compound & space group & system & observed & method & remark & result \\
\hline
PdAsSe & P213, no. 198 & - & volume = 18.87 Å³/atom (diffraction) & r²SCAN+rVV10 & - & atomic volume 19.1 Å³ per atom \\
ScO2 (scandium dioxide) & C2/m, no. 12 & - & - & HSE & - & calculated bandgap energy 5.34 eV \\
ScInS3 & Cmc21 & - & - & r²SCAN+rVV10 & without LO-TO splitting & highest-frequency Γ mode without LO–TO splitting 372 1/cm \\
AcN (actinium nitride) & P63mc, no. 186 & temperature: 300, grain: 2 & - & r²SCAN+rVV10 & - & phonon thermal conductivity κph in the direction where it is highest, from the Boltzmann equation with r2SCAN at room temperature 26.71 W/m·K; κL (avg., isotopically pure, 300 K, r2SCAN-BTE) 22.21 W/m·K; four-phonon scattering rate of heat-carrying phonons normalized to their total rate at room temperature (Boltzmann equation, r2SCAN functional) 5.2 %; phonon MFP at 50% of cumulative κL at room temperature from the Boltzmann transport equation with r2SCAN 49.6 nm; lattice contribution to the thermal conductivity along a at room temperature (Boltzmann transport, r2SCAN functional) 19.93 W/m·K; b-axis lattice thermal conductivity at room temperature from the Boltzmann transport equation with r2SCAN 19.93 W/m·K \\
Y2N & R-3m, no. 166 & (0001) facet & - & r²SCAN & - & E_surf 0.95 J m⁻² \\
La3SbSe2 & C2/m, no. 12 & - & - & r²SCAN & - & magnetization M 0.00 μB/atom \\
Nb3Ni & Pm-3n, no. 223 & (310) facet, no spin & - & r²SCAN & - & E_vac − EF 3.93 eV \\
NdCu3Ga4O12 & Im-3, no. 204 & - & - & Meep, on r²SCAN+U with the gap of HSE06 & - & polarization extinction ratio (PER) of the wire grid at 248 nm 13.2 dB; TM transmittance of the wire-grid polarizer at 248 nm 50 % \\
In3Se4 & Fd-3m, no. 227 & - & - & r²SCAN with the coupling to phonons & - & electronic heat capacity coefficient calculated with r2SCAN, after any correction for spin-orbit interaction 10.13 mJ/(mol K²) \\
Sr2RhO4 & I4/mmm & - & - & r²SCAN, with independent particles & - & film extinction coefficient at 248 nm 0.87; refractive index n of the film at 248 nm 2.51 \\
Ra3MoO6 & Fm-3m, no. 225 & - & - & r²SCAN & - & atomic volume 18.3 Å³ per atom \\
NbVO5 & Pnma, no. 62 & (100) facet & - & r²SCAN+rVV10 & - & E_surf 0.55 J m⁻² \\
ScPaS4 & R-3m, no. 166 & - & - & r²SCANh & - & calculated minimum vertical gap between the valence and conduction bands 1.82 eV; calculated Eg^SOC 1.53 eV; ρ 5.24 g/cm³; decomposition energy (negative if stable) 135 meV per atom \\
Al3BN4 & Cm & - & - & r²SCAN & - & ρ 3.30 g/cm³; decomposition energy (negative if stable) 259 meV per atom; cohesive energy Ec 5.82 eV atom⁻¹ \\
Pb3SnO8 & Immm, no. 71 & - & - & r²SCAN & - & bulk modulus B0 153 GPa \\
Y5AlTe4 & I4/m, no. 87 & - & - & r²SCAN+rVV10, from the optical spectrum & - & plasma frequency ωp of the free electrons 3.45 eV \\
TbCuAs2 & P4/nmm, no. 129 & gap: HSE06 & - & Meep, on PBEsol & - & mask-induced best-focus difference between two pitches 6.5 nm; image contrast of the mask's dense lines 94.1 % \\
alpha-strontium metasilicate & - & - & density = 3.65 g/cm³ (monoclinic) & r²SCAN & - & ρ 3.65 g/cm³; decomposition energy (negative if stable) -57 meV per atom; cohesive energy Ec 6.27 eV atom⁻¹ \\
VIr3 & Pm-3m & - & - & r²SCAN & - & magnetization M 0.00 μB/atom \\
AlSiP & P3m1, no. 156 & - & - & HSE & - & magnetization M 0.00 μB/atom \\
AgInSnS4 & P4122, no. 91 & - & - & r²SCAN & - & atomic volume 22.6 Å³ per atom \\
Ba2GeO4 (barium orthogermanate) & Pnma, no. 62 & - & - & r²SCAN0 & without LO-TO splitting & highest-frequency Γ mode without LO–TO splitting 806 1/cm \\
Cu3ScS3 & R-3, no. 148 & - & - & r²SCAN & - & magnetization M 0.00 μB/atom \\
PdAg4 & C2/m, no. 12 & - & - & Meep, on r²SCAN & - & wire grid polariser extinction ratio (ER) at 365 nm 15.4 dB; TM transmittance of the wire grid at 365 nm 60 % \\
Y4As3 & R-3m, no. 166 & (01-18) facet & - & r²SCAN+rVV10 & - & E_vac − EF 3.43 eV \\
4H hexagonal elemental silver & - & - & Ag (phase not stated): plasma energy = 9.01 eV (Drude fit to measurements, epsilon infinity taken as 1) & r²SCAN & - & electrical resistivity of a square nanowire 8 nm wide at room temperature (r2SCAN, with any SOC correction) 9.6 μΩ cm; Drude scattering time τ at room temperature 29.7 fs; Ziman resistivity ρe-ph at T = 77 K (r²SCAN plus SOC correction, if any) 0.38 μΩ cm; ħω_p (r²SCAN) 9.17 eV; d ln ρe-ph/dT at room temperature (r2SCAN, SOC-corrected where applicable) 0.348 % per K; ρ_max/ρ_min over directions (r2SCAN, SOC-corrected where applicable) 1.03 \\
gamma''-NbNi3 & I4/mmm & - & - & r²SCAN & - & bulk modulus B0 230 GPa \\
Mg2CdZnS4 & Pmn21 & temperature: 600, bands: hse06, doping: 21 & - & Boltzmann transport at a constant relaxation time (r²SCAN's bands fitted to HSE06's, with spin-orbit coupling) & - & (S²σ)_max for electron doping (CRTA, τ = 10 fs, T = 600 K) 5.5 μW/(cm K²); best-axis power factor S²σ at optimal electron doping at 600 K for a relaxation time of 10 fs 5.9 μW/(cm K²); n-type power factor anisotropy at 600 K (best-axis peak over worst-axis value at the same doping) 1.2; S (p-type, 10²¹ cm⁻³, 600 K, constant τ) 147.4 μV K⁻¹; hole transport effective mass at 600 K and a carrier density of 10²¹ cm⁻³ 1.83 mₑ; hole complexity factor at 600 K and p = 10²¹ cm⁻³ 2.1 \\
Rh3Te8 & R-3, no. 148 & - & - & r²SCAN+rVV10 & - & bulk modulus B0 72 GPa \\
Cs2NaScI6 & Fm-3m, no. 225 & - & - & the Bethe-Salpeter equation (on r²SCAN's bands, from G0W0's gap) & - & calculated first bright exciton energy (based on the G0W0 gap) 3.91 eV \\
TiMoN2 & P63/mmc, no. 194 & - & - & r²SCANh & - & ΔEf -1.01 eV atom⁻¹ \\
Y2Sc3Rh2 & C2/m, no. 12 & - & - & r²SCAN & - & magnetization M 0.13 μB/atom \\